phosphorus oxynitride [I41/a] by DFT-r2SCAN => shear modulus 30 GPa, elastic modulus (E) 49 GPa
CuSbTeSe [Cmc21] by an independent-particle absorption spectrum (r²SCAN, shifted to HSE06's gap) => calculated optical absorption edge minus bandgap 0.07 eV, refractive-index anisotropy at 589 nm 0.127, index of refraction at 589 nm 4.12
SnGeTe2 [Cm], temperature: 900, bands: hse06, carriers: electrons, doping: 19 by r²SCAN's bands fitted to HSE06's (with spin-orbit coupling) => Eg used (HSE06+SOC) 0.58 eV
eta-Ta2N3 by DFT-r2SCAN => average volume per atom 10 Å^3/atom
GaGeAsTe [R3m], temperature: 300, bands: hse06, carriers: electrons, doping: 19 by r²SCAN's bands fitted to HSE06's (with spin-orbit coupling) => Eg used (HSE06+SOC) 0.50 eV
Li2MgSe2 [R3m] by r²SCAN+rVV10 => formation energy per atom -1.4 eV per atom
Sr2HfSe4 [Pbam], temperature: 900, bands: hse06, carriers: electrons, doping: 19 by perturbation theory (r²SCAN) => electronic dielectric constant supplied to AMSET 6.3
chalcopyrite silver aluminum sulfide by DFT-r2SCAN => average volume per atom 21 Å^3/atom [observed: volume 20.80 Å³/atom (diffraction)]
V2MoRe [Fm-3m] by DFT-r2SCAN => density ρ 11.38 g/cc, decomposition energy (negative if stable) -12 meV atom⁻¹, cohesive energy 5.95 eV per atom, D(EF) 0.46 per eV per atom
ZnN2O2F4 [C2/m] by HSE06+D3 => calculated bandgap 3.3 eV
In2Ga2AsP3 [C2] by DFT-HSE06 => calculated smallest direct gap 1.63 eV, calculated SOC-corrected band gap 1.58 eV, density ρ 4.74 g/cc, decomposition energy (negative if stable) 25 meV atom⁻¹
KSnSb [P63mc], carriers: electrons by PBEsol, with the gap widened to HSE06's => electronic part of the relative permittivity after widening the bandgap to that of HSE06 10.9, static permittivity εs (HSE06-corrected band gap) 13.6
Li4Mg2GaAl [R3m] by DFT-r2SCAN => average volume per atom 18 Å^3/atom
CaMo2O4 [Pnma] by r²SCAN+U => largest atom-resolved magnetic moment 1.67 μ_B, μ_0M_s 0.00 T, magnetic energy difference ΔE = E_other − EFM (lowest-energy other order) -120 meV per magnetic atom
Co3Ni4Zn [I4/mmm] by DFT-r2SCAN => average volume per atom 11 Å^3/atom
WTcSiP [Pmm2], (110)-oriented surface by DFT-r2SCAN => electron work function 4.9 eV